olivine-type Cd2GeO4 (Pnma): calculated and measured properties

Volume: experiment: 13.54 Å³/atom (diffraction) | calculated: SCAN 13.71 Å³/atom; optB88-vdW 14.04 Å³/atom; LDA 13.17 Å³/atom; vdW-DF3-opt2 13.87 Å³/atom; BEEF-vdW 14.54 Å³/atom; rev-vdW-DF2 13.95 Å³/atom; HSE06 13.81 Å³/atom; PBE 14.32 Å³/atom; optB86b-vdW 13.89 Å³/atom; PBEsol 13.66 Å³/atom; RPBE 14.88 Å³/atom; PBE0 13.79 Å³/atom; r2SCAN 13.75 Å³/atom; revPBE+D3 14.04 Å³/atom
Band gap: experiment: 3.15 eV (powder, photoelectrolysis spectra) | calculated: LAK, on the r²SCAN structure 1.90 eV; G0W0@r²SCAN, plus r²SCAN's shift by spin-orbit coupling, on the r²SCAN structure 3.25 eV; PBE0 3.54 eV; PBE0, on the r²SCAN structure 3.52 eV; G0W0@HSE06, on the r²SCAN structure 3.78 eV; B3LYP 3.01 eV; HSE06 2.81 eV; LDA 1.15 eV; r²SCANh, on the r²SCAN structure 2.58 eV; DD-r²SCANH with spin-orbit coupling 3.97 eV; r2SCAN 1.75 eV; HSE06 with spin-orbit coupling, on the r²SCAN structure 2.81 eV; r²SCAN+rVV10 1.72 eV; BLYP 1.04 eV
Density: experiment: 6.4 g/cm³ (olivine, direct density measurement) | calculated: r²SCAN+rVV10 6.31 g/cm³; HSE06 6.21 g/cm³; r2SCAN 6.24 g/cm³; HSEsol 6.41 g/cm³